Formula & Space group & Case & Method & Remark & Calculated VBM–CBM gap [eV] & lab value \\
\hline
Al$_2$O$_3$ (aluminum oxide) & Pnnm, #58 & (010) surface, 14.6 Å thick layer & HSE06@PBE & - & 4.94 & bulk Al2O3 (phase not stated): band gap = 8.86 eV \\
Hf$_4$NbC$_5$ (hafnium niobium carbide) & I4/mmm, #139 & (110) surface, 9.1 Å thick layer & PBEsol & - & 0.00 & - \\
beta-Ge3N4 & P63/m & - & rev-vdW-DF2 & - & 1.74 & - \\
TiPtSi$_2$ (titanium platinum silicide) & Pmn2$_1$, #31 & (100) surface, 8.1 Å thick layer & revPBE & - & 0.00 & - \\
3R-S$_2$W & - & - & revTPSS & - & 1.05 & optical gap = 2.07 eV (3R) \\
KLiAu$_2$S$_2$ (potassium lithium gold sulfide) & Amm2, #38 & - & r2SCAN & doubtful: the cell's symmetry or starting geometry may have kept it from a lower structure & 2.23 & - \\
α-MoSi2 & I4/mmm & (110) surface, 6.8 Å film & AM05 & - & 0.00 & - \\
AlBNP & P3m1, #156 & - & HSE06@PBE & - & 2.12 & - \\
cubic perovskite CsCdF3 & Pm-3m & - & PBEsol & - & 3.19 & - \\
PtLi$_2$H$_2$ (platinum lithium hydride) & I4/mmm, #139 & - & SCAN & - & 0.00 & - \\
gamma-InSe & - & isolated sheet, 2L & HSE06@PBE & - & 1.61 & InSe (layered, R3m): band gap = 1.25 eV (few layers, 300 K, photocurrent spectroscopy) \\
HgO$_4$S & Pmn2$_1$, #31 & (100) surface, 16.4 Å thick layer & HSEsol & - & 3.10 & bulk HgO4S (Pmn21): band gap = 4.13 eV (298 K, UV-Vis-NIR transmittance) \\
Mg4ZnO5 & C2/m & (100) surface, 8.6 Å film & WC & doubtful: the gap is so narrow that the bands may be crossed or inverted & 0.14 & - \\
AuCu intermetallic & Pmmn, #59 & (100) surface, 4.2 Å thick layer & LDA & - & 0.00 & - \\
In$_2$GaTe$_4$ (indium gallium telluride) & P3m1, #156 & - & r2SCAN & - & 0.00 & - \\
AgRu intermetallic & P$\bar{6}$m2, #187 & - & LDA & - & 0.00 & - \\